HSE06+D3(BJ) run on PtSeTe (space group P-3m1) finished: cell volume per atom = 20.9 A^3/atom
r²SCAN run on KGaH2 (space group Cmcm) finished: cell volume per atom = 18.0 A^3/atom
GGA-PBEsol run on Li2InBS4 (space group I-4) finished: cell volume per atom = 18.5 A^3/atom
GGA-PBEsol run on SnGe (space group P4/nmm) finished: cell volume per atom = 22.3 A^3/atom
mBEEF run on tetragonal LaVO4 (space group I41/amd), at 4.5 GPa finished: cell volume per atom = 14.7 A^3/atom [experiment: LaVO4 (P21/c) at ambient pressure: volume 13.91 Å³/atom (diffraction)]
GGA-PBEsol run on Hf4InB2P (space group P-6m2) finished: cell volume per atom = 17.1 A^3/atom
rSCAN run on TaVB4 (space group P6/mmm), superlattice with 2/2 periodicity finished: cell volume per atom = 8.5 A^3/atom
MACE-MPA-0 (machine-learned potential) run on tetragonal GeO2 finished: cell volume per atom = 9.7 A^3/atom [experiment: volume 9.26 Å³/atom (diffraction)]
HSE06 run on Ca2CoPt3 (space group C2/m) finished: cell volume per atom = 18.3 A^3/atom
HSE06 run on Pb5SSe3Te (space group I4mm) finished: cell volume per atom = 30.3 A^3/atom
vdW-DF-C09 run on rock-salt YSb (space group Fm-3m) finished: cell volume per atom = 28.7 A^3/atom [experiment: volume 29.28 Å³/atom (diffraction)]
GGA-PBEsol run on HfVGe4 (space group C2/m) finished: cell volume per atom = 16.0 A^3/atom